DFT results

Formula & Symmetry & Case & Method & Remark & Result & experiment \\
\hline
ReMoS2Te2 & Imm2, #44 & (001) in-plane biaxial strain of +2.4% & r2SCAN & - & volume per atom 22.5 Å3/atom & - \\
lead hafnium zirconium oxide Pb3HfZr2O9 & P3m1, #156 & (0001) in-plane biaxial strain of +3% & HSE06@PBE & - & calculated smallest direct gap 4.030 eV & - \\
barium strontium zirconium oxide BaSrZr2O6 & P4/mmm, #123 & at a pressure of 6 GPa & PBE0@PBE & - & calculated smallest direct gap 6.139 eV & - \\
intermetallic Li2AgBi & F-43m, #216 & - & r²SCAN+SOC & - & volume per atom 19.6 Å3/atom & volume 19.10 Å³/atom (diffraction) \\
NbSrAsO6 & P312, #149 & - & PBE & doubtful & directional harmonic mean hole mass ⟨1/mh*⟩⁻¹ 6.891 m₀ & - \\
GaBP2 & R3m & - & vdW-DF-C09 & - & electron effective mass m* 0.31 m₀ & - \\
cadmium mercury zinc selenide CdHg2Zn5Se8 & Pm, #6 & - & PET-OMat-S (machine-learned potential) & - & volume per atom 26.1 Å3/atom & - \\
tantalum scandium sulfide TaScS2 & P-6m2, #187 & - & PBE & - & lowest optical-branch frequency at the BZ center (negative for an imaginary mode) -53.18 cm-1 & - \\
chromium iron boride CrFeB2 & I4_1md, #109 & - & PBE & - & volume per atom 8.2 Å3/atom & - \\
T2-Ta5B2Si & I4/mcm, #140 & - & PET-OMat-S (machine-learned potential) & - & bulk modulus B0 244 GPa & - \\
PbCd2SSe2 & I-4m2, #119 & at the lattice parameters of Cd2HgSSe2 & PBE & doubtful & directional harmonic mean hole mass ⟨1/mh*⟩⁻¹ 0.898 m₀ & - \\
ordered As2Se1.5S1.5 & - & ultrathin sheet & r²SCAN+rVV10 & doubtful & electron affinity 3.68 eV & - \\